First-principles data

When LiCdFeF6 (space group P-31c) (transition: Néel) is calculated with HSE06 fit to orders, the Curie-Weiss temperature by the fit to orders in HSE06 is -5 K.
When rhombohedral Cu3K3P2 (space group R-3m, No. 166) is calculated with DD-r2SCANH with spin-orbit coupling, the excess of the least direct gap over the band gap by DD-r2SCANH is 0.044 eV.
When TiWP2 (space group P-3m1) is calculated with r2SCAN meta-GGA, the energy of formation is -0.81 eV per atom.
We ran HSE06 hybrid DFT on orthorhombic VScO3 (space group Pnma, No. 62) and found that its energy of formation is -3.21 eV per atom.
We ran r2SCAN+rVV10 on HgPdSeO6 (space group P-31c) and found that its bulk modulus is 141 GPa.
We ran PBEsol+DMFT at 600 K with a fixed double counting on cubic Cr4AlCuS8 (space group F-43m, No. 216) and found that its magnetic ions' share of the states at the poorer edge of the gap by DMFT, taken as 0 if there is no gap or a wide band sets it is 30 %.
We ran r2SCAN+DMFT at 600 K with a fixed double counting, paramagnetic on cubic Co4MnMg (space group F-43m, No. 216) (double counting: fixed, bands: r2scan, kelvin: 600) and found that its paramagnet's gap by DMFT is 0.0 eV, its lasting local moment by DMFT is 3.64 μB and its instantaneous local moment by DMFT is 3.781 μB.
We ran r2SCAN meta-GGA on the cubic RhCrTi2(211) surface (space group Fm-3m, No. 225) and found that its surface energy is 2.30 J/m².
When the cubic Al16Pd7Zr6(100) surface (space group Fm-3m, No. 225) is calculated with r2SCAN meta-GGA, the surface energy is 1.92 J/m².
When alpha-Al2O3 (space group R-3c, No. 167) is calculated with HSE06 hybrid DFT, the calculated least direct gap is 8.10 eV. As measured, it has a band gap of 9.1 eV (corundum, 300 K, normal-incidence specular reflectance).
We ran r2SCAN meta-GGA on trigonal Al3Ca3SbSi2O14 (space group P321, No. 150) and found that its volume is 11.9 Å³ per atom.
We ran r2SCAN+rVV10 on Ho3ScO6 (space group R-3) and found that its energy of formation is -3.97 eV per atom.
When orthorhombic AgTlS (space group Pnma, No. 62) is calculated with HSE06+D3, the net moment is 0.00 μB per atom.
When β-B2O3 (space group Cmc21, No. 36) is calculated with r2SCAN meta-GGA, the net moment is 0.00 μB per atom.
When Li4Sr3Si2N6 (space group C2/m) is calculated with r2SCAN meta-GGA, the net moment is 0.00 μB per atom.
When defect chalcopyrite Ga2CdS4 (space group I-4, No. 82) is calculated with G0W0 with spin-orbit coupling, the calculated band gap is 3.69 eV. In experiments on it, the band gap is 3.44 eV (single crystal, photoelectric measurements).
We ran r2SCAN, with a whole hole on TiS (space group P-6m2) (element: S, hole: whole) and found that its first inflection of the S K edge with a whole hole is 2471.6 eV, its first peak of the S K edge with a whole hole is 2472.7 eV, its cross-section at the first peak of the S K edge with a whole hole is 0.161 Mb and its tallest peak of the S K edge with a whole hole is 2472.7 eV.
When hexagonal MnEr6Te2 (space group P-62m, No. 189) is calculated with r2SCAN+DMFT at 600 K with a fixed double counting, paramagnetic (remark: 4f levels left out; 4f moments left out), the paramagnet's gap by DMFT is 0.0 eV, the mass enhancement by DMFT is 1.30, the electronic heat capacity coefficient γ by DMFT, per formula unit is 24.8 mJ/(mol K²), the largest instantaneous local moment along one axis by DMFT is 2.37 μB and the paramagnet's largest lasting local moment along one axis by DMFT is 1.10 μB.
We ran r2SCAN+rVV10 on Ag2TeS3 (space group Cc) and found that its energy to give off solid S is 0.09 eV per S atom and its mass that the first step gives off as S is 21.9 %.
When the beta-ZnP2(100) surface is calculated with r2SCAN meta-GGA, the ionization potential is 4.59 eV.
We ran HSE06 hybrid DFT on orthorhombic K2SO4 and found that its calculated least direct gap is 7.37 eV.
We ran HSE06+D3 on orthorhombic ZnCd2Se3 (space group Imm2, No. 44) and found that its calculated least direct gap is 1.78 eV, its calculated band gap with spin-orbit coupling is 1.66 eV, its density is 5.67 g/cm³ and its energy above competing phases is 7 meV/atom. In the lab, ZnCd2Se3 (alloy, P63mc) shows a band gap of 1.99 eV (295 K, photoluminescence).
When tetragonal In3Tm2 (space group P4/m, No. 83) is calculated with r2SCAN meta-GGA, the density is 9.09 g/cm³, the energy above competing phases is 26 meV/atom and the states at Fermi level is 0.55 per eV per atom.
We ran r2SCAN+rVV10 on rhombohedral YCsTe3O8 (space group R-3, No. 148) and found that its energy of formation is -1.88 eV per atom.
When orthorhombic HgTlSbTe3 (space group Cmc21, No. 36) is calculated with HSE06 hybrid DFT, the calculated least direct gap is 0.91 eV.
When rhombohedral TbRbO2 (space group R-3m, No. 166) is calculated with r2SCAN+rVV10, the volume is 17.1 Å³ per atom.
We ran HSE06 hybrid DFT on hexagonal BaLiP (space group P63/mmc, No. 194) and found that its calculated least direct gap is 1.69 eV.
When La3InO6 (space group Cmc21) is calculated with r2SCAN meta-GGA, the density is 6.33 g/cm³, the energy above competing phases is 29 meV/atom and the cohesive energy is 6.33 eV/atom.
We ran HSE06 hybrid DFT on Pb4Hf3TeO13 (space group R3m) and found that its calculated least direct gap is 3.22 eV.
We ran AFQMC on cohesion (with the RPA's size correction) on rhombohedral AlScCO (space group R-3m, No. 166) and found that its cohesive energy by AFQMC is 6.35 eV per atom and its share of the cohesive energy that comes from correlation is 31 %.
When tetragonal Ca2Sr2Sb2O (space group I4/mmm, No. 139) is calculated with r2SCAN+rVV10, the density is 4.46 g/cm³, the energy above competing phases is -61 meV/atom and the cohesive energy is 4.32 eV/atom.
When tetragonal V2Sc2C3 (space group P4/mmm, No. 123) is calculated with r2SCAN meta-GGA, the bulk modulus is 177 GPa.